Simulation summary

[MACE-MPA-0 (machine-learned potential)] L11 CuNi, -3.6% equibiaxial strain in (0001): mean atomic volume = 10.8 A^3/atom
[r2SCAN+rVV10] cubic perovskite O3PbZr, relaxed from Pm-3m: mean atomic volume = 14.3 A^3/atom; vs experiment: O3PbZr (Pbam): volume = 14.25 Å³/atom (300 K, diffraction)
[PBE+U] Ag4Cr3NiO8 (P2/m, monoclinic): mean atomic volume = 11.7 A^3/atom
[revTPSS] LiF2H (R-3m): mean atomic volume = 8.4 A^3/atom
[WC] ordered In0.5Ga0.5AlO3 (R3, rhombohedral), at 2.5 GPa: mean atomic volume = 9.9 A^3/atom
[PBE+rVV10L] ordered Hf0.5Zr0.5Si0.5Ge0.5O4 (I-4m2, tetragonal), +3.6% equibiaxial strain in (001): mean atomic volume = 12.0 A^3/atom
[PET-OMAD-S (machine-learned potential)] ordered Hf0.5Zr0.5Se2 (I41/a, tetragonal): mean atomic volume = 23.6 A^3/atom
[LDA] ordered MgSe0.4Te0.6 (I-4m2, tetragonal): mean atomic volume = 30.1 A^3/atom
[PET-MAD-S 1.6 (machine-learned potential)] BaGe3O9Sn (P-6c2, hexagonal), at 4 GPa: mean atomic volume = 14.7 A^3/atom; vs experiment: BaGe3O9Sn (P-6c2) at ambient pressure: volume = 15.04 Å³/atom (diffraction)
[SevenNet-0 (machine-learned potential)] Bi2O8SbTa (Cm, monoclinic), +0.75% equibiaxial strain in (010): mean atomic volume = 14.3 A^3/atom
[PET-MAD-S 1.6 (machine-learned potential)] AgNaO (I4/mmm, tetragonal), uniaxial strain ε = +2% along [001]: mean atomic volume = 17.2 A^3/atom; vs experiment: unstrained AgNaO (I4/mmm): volume = 17.43 Å³/atom (diffraction)
[MACE-MPA-0 (machine-learned potential)] Al2GaN3 (P3m1, trigonal): mean atomic volume = 11.0 A^3/atom
[PBEsol] RhRu9 (P-6m2, hexagonal), -2% equibiaxial strain in (0001): mean atomic volume = 12.9 A^3/atom
[PW91] monoclinic NiP2, +1.6% equibiaxial strain in (100): mean atomic volume = 15.2 A^3/atom; vs experiment: unstrained NiP2 (C2/c): volume = 14.50 Å³/atom (diffraction)
[r2SCAN] CdKSb (P4/nmm, tetragonal), uniaxial strain ε = +0.75% along [110]: mean atomic volume = 32.3 A^3/atom
[PBEsol] RuPd2Co3Si3 (Amm2): mean atomic volume = 12.1 A^3/atom